DFT results

ZnHgSeS (space group I2₁2₁2₁, No. 24) by r2SCAN → compression modulus 62 GPa
NaLuF4 (space group Pnma) by r2SCAN → net magnetization 0.0 μB/atom
VHf₃B₈(101̄3) (space group P6/mmm, No. 191) by LDA → surface energy σ 3.6 J m-2
Al3Sb4 (space group R3m) by r2SCAN+rVV10 → crystal density 4.57 g/cm³, decomposition energy (negative if stable) 37 meV/atom, E_coh per atom 3.37 eV atom⁻¹
Te (space group Pm3̄m, No. 221), nonmagnetic calculation by r2SCAN+rVV10 → enthalpy of formation 0.1 eV atom⁻¹ [expt.: Te (amorphous): formation enthalpy 2.7 kcal/mol (298 K, amorphous precipitate)]
Zn₂Co₄MnTi (space group P4/mmm, No. 123) by PBEsol → largest atomic magnetic moment 2.39 Bohr magnetons, magnetization 0.42 T, Fermi-level spin polarization magnitude 75 %, energetic preference for ferromagnetism over the lowest-lying alternative ordering 15 meV per magnetic atom
spinel Co₂MgO₄, temperature: 300 by HSE06 → phonon thermal conductivity in the direction of highest conductivity at room temperature from HSE06 Boltzmann transport calculations 72.05 W/m·K, directionally averaged lattice thermal conductivity κL of the isotopically pure crystal at room temperature from the HSE06 phonon BTE 73.18 W/m·K, four-phonon scattering rate normalized to the total rate for heat-carrying phonons at room temperature (BTE at the HSE06 level) 1.8 %, Λ50 at room temperature (phonon BTE, HSE06) 226.9 nm, a-axis lattice thermal conductivity at room temperature (BTE, HSE06) 72.05 W/m·K, b-axis lattice thermal conductivity at room temperature (HSE06, phonon BTE) 72.05 W/m·K
AlGaFe₄Ta₂ (space group P4/mmm, No. 123) by r2SCAN → net magnetization 0.0 μB/atom
SnKSb (space group P6₃mc, No. 186), temperature: 300 by Boltzmann equation in r2SCAN → average κL at room temperature (BTE, r2SCAN) 1.62 W/m·K, κ_lat along the lowest-conductivity axis (T = 300 K, BTE, r²SCAN) 0.89 W/m·K, highest-to-lowest directional ratio of lattice thermal conductivity κl at room temperature obtained by solving the BTE with r2SCAN force constants 2.22, average frequency-normalised phonon linewidth at room temperature (Boltzmann transport, r2SCAN) 3.02 %, Wigner coherence term as a fraction of the total lattice thermal conductivity at room temperature (r2SCAN, Boltzmann transport) 4.65 %
PaPtSe (space group P4/nmm, No. 129) by LDA → compression modulus 143 GPa
Bi₂Y₆O₆Te (space group I4/mmm, No. 139) by r2SCAN → volume per atom 20 Å3/atom
ZnInAsO₄F₂ (space group Pna2₁, No. 33) by r2SCAN → G 44 GPa, E 112 GPa
ZnHg₂As₂ (space group P2₁2₁2₁, No. 19) by r2SCAN+rVV10 → enthalpy of formation 0.0 eV atom⁻¹
Hf₄O₅N₂(211) (space group I4cm, No. 108) by r2SCAN (remark: may be polar) → surface energy σ 1.9 J m-2
Sc₃TlTe₅ (space group C2/m, No. 12) by HSE06 → calculated energy gap 1.1 eV
Ni₂K₃O₄ (space group Cmcm, No. 63) by r2SCAN+U (remark: the magnetic order is undecided) → largest atomic magnetic moment 0.76 Bohr magnetons, magnetization 0.08 T, energetic preference for ferromagnetism over the lowest-lying alternative ordering 0.0 meV per magnetic atom
rhombohedral RbGeI₃ (space group R3m, No. 160) by r2SCAN+rVV10 → net magnetization 0.0 μB/atom
NbSi2As4 (space group R3m) by a learned potential, on a structure that the potential relaxed and DFT didn't → V_MLIP (MLIP-relaxed geometry, not DFT-relaxed) 21.11 Å3/atom, ΔEf with both energy and relaxation from an ML potential instead of DFT -0.200 eV atom⁻¹, MLIP energy above competing phases (MLIP-relaxed structure, no DFT relaxation) 131 meV/atom
Sn₃Rh₂S₃(101̄1) (space group R3̄, No. 148) by r2SCAN+rVV10 → surface energy σ 1.1 J m-2
VNb₇C₈ (space group Fm3̄m, No. 225) by r2SCAN → compression modulus 299 GPa
ordered Sr₀.₅Ca₀.₅O₂ (space group C2/m, No. 12) by r2SCAN → crystal density 4.09 g/cm³, decomposition energy (negative if stable) 48 meV/atom, E_coh per atom 4.60 eV atom⁻¹
Mo₂WSnO₈ (space group C2/m, No. 12) by r2SCAN → net magnetization 0.0 μB/atom
SmNi2P2 (space group I4/mmm), (102) surface, no spin by r2SCAN → surface energy σ 1.2 J m-2
AlInMgS₄ (space group Imma, No. 74), bands: hse06, direction: fastest, kelvin: 300, field: 100, length: 50 by ensemble Monte Carlo (on r2SCAN's valleys corrected by HSE06) → maximum of the electron velocity–field curve 2.27 10⁷ cm/s, applied field needed to bring electrons to 90% of their highest drift velocity 68 kV/cm, threshold field Eth for peak electron velocity 99 kV/cm, drop in electron drift velocity from its peak to its value at twice the peak field 20 %, electron drift velocity at 100 kV/cm 2.27 10⁷ cm/s, average carrier energy for electrons under a 100 kV/cm applied field 0.307 eV
TaLi₃O₄ (space group P2/c, No. 13) by HSE06 → calculated energy gap 6.2 eV [expt.: TaLi3O4 (alloy, Fm-3m): band gap 4.65 eV]
Zr₃SeS₅ (space group P31m, No. 157) by DD-RSH-CAM with spin-orbit coupling → calculated energy gap 1.6 eV
Lu₂SrH₄O₂ (space group I4/mmm, No. 139) by r2SCAN → electron density-of-states effective mass 2.06 m_0, hole density-of-states effective mass 0.42 m_0, minimum energy separation to the next conduction band for states near the CBM 1.55 eV, electron effective mass in the lightest direction 0.58 m_0, abs(Ec↑ − Ec↓) 0.00 eV, interband spacing to the next-higher band at the electron band edge 1.55 eV
Zn₁₅Mg₂Ca₂(011̄2) (space group R3̄m, No. 166) by r2SCAN → work function φ 3.8 eV
Al₄AgSrSi₂(112̄0) (space group R3̄m, No. 166) by r2SCAN → work function φ 3.8 eV
hexagonal Y2O2S (space group P-3m1) by HSE06 → calculated minimum direct energy gap 4.39 eV, calculated band gap with SOC 4.10 eV [expt.: band gap 4.8 eV]
PtScLi(130) (space group Cmcm, No. 63) by r2SCAN+rVV10 → surface energy σ 1.3 J m-2
ZnO by r2SCAN → direction-averaged CLTE at room temperature (full QHA with r2SCAN) 4.2 10⁻⁶/K, fraction of the positive contribution to thermal expansion canceled by modes with negative Grüneisen parameters at room temperature (r2SCAN) 28 % [expt.: linear thermal expansion coefficient 6.7 10⁻⁶/K (293 to 1273 K)]